compound & symmetry & theory & remark & heat of formation [eV atom⁻¹] & expt. \\
\hline
Zn2SnSiAs4 & Ama2 & MS-PBEl & doubtful: it includes the strain energy of another functional's geometry & -0.12 & - \\
CoPt$_{5}$ & No. 38 & DFT-HSE06 & doubtful: it includes the strain energy of another functional's geometry & -0.19 & - \\
CInSc$_{2}$Sn & No. 123 & DFT-PBEsol & - & -0.38 & - \\
Cd3SSeTe & Imm2, no. 44 & DFT-PBEsol & - & -0.50 & - \\
Hf$_{6}$PdSn & No. 143 & DFT-r2SCAN & - & -0.28 & - \\
SeTe & No. 225 & DFT-HSE06 & doubtful: it includes the strain energy of another functional's geometry & 0.23 & - \\
Cu$_{4}$S$_{6}$SeTe & No. 1 & DFT (LDA) & doubtful: it includes the strain energy of another functional's geometry & -0.16 & - \\
Al$_{4}$Ta$_{2}$Zr & No. 139 & rSCAN & - & -0.43 & - \\
Ag$_{2}$KRbTe$_{2}$ & No. 164 & r2SCAN+rVV10 & doubtful: it includes the strain energy of another functional's geometry & -0.74 & - \\
BiCu$_{3}$O$_{4}$ & No. 121 & MACE-MPA-0 (machine-learned potential) & - & -0.76 & - \\
Cl$_{6}$Cs$_{2}$U & No. 164 & PET-OMat-S (machine-learned potential) & - & -2.14 & formation enthalpy = -1994 kJ/mol (298 K, solution calorimetry in hydrochloric acid) \\
ordered Zn$_{0.5}$Cd$_{0.5}$Bi$_{4}$ & No. 2 & DFT-HSE06 & doubtful: it includes the strain energy of another functional's geometry & 0.12 & - \\
PdSn3Bi3 & I4mm & AM05 & doubtful: it includes the strain energy of another functional's geometry & -0.08 & - \\
Br$_{3}$ClFeNa & No. 1 & DFT-PBEsol & - & -0.97 & - \\
Ga$_{4}$MnNi & No. 123 & DFT (LDA) & doubtful: it includes the strain energy of another functional's geometry & -0.18 & - \\
BSeV & No. 166 & DFT-HSE06 & doubtful: it includes the strain energy of another functional's geometry & -0.83 & - \\